Computed values

1. orthorhombic chromium(III) oxychloride in Pmmn: r2SCAN+U+rVV10 D_calc 3.62 g/cm^3, energy relative to the most stable decomposition products 24 meV/atom [experiment: density 3.5 g/cm³]
2. tetragonal ordered Hg₀.₄Cd₀.₆Se₀.₂S₀.₈ in I4̄m2, Ag_Hg center: the study of a defect (r2SCAN+rVV10, against HSE06's band edges) mid-gap defect formation energy in the most favourable chemical-potential limit 0.51 eV, ΔHf of the defect at EF = E_VBM + Eg/2 on its energetically preferred site, in its most favorable growth limit 0.51 eV
3. Mg2Rh3In in P-3m1: r2SCAN formation energy per atom -0.6 eV atom⁻¹
4. orthorhombic KCuSc₂Se₄ (potassium copper scandium selenide) in Cmcm: HSE06 calculated minimum direct band gap 1.70 eV, calculated SOC-corrected band gap 1.36 eV
5. double perovskite barium magnesium tungstate: r2SCAN average volume per atom 13 Å³ per atom [experiment: volume 13.35 Å³/atom (diffraction)]
6. tetragonal Fe-Ir compound Fe₃Ir₄ in I4/mmm, partner: Cu(111): r2SCAN work of adhesion at the interface with Cu(111) calculated with the r2SCAN functional 3.61 J/m2
7. SrPb3S4 in P4/mmm: r2SCAN+rVV10 incompressibility 59 GPa
8. VW in Cmmm, (001) surface: the study of adsorption in HSE06+D4 (starting from r2SCAN's structures) E_ads of CO (HSE06+D4) -3.92 eV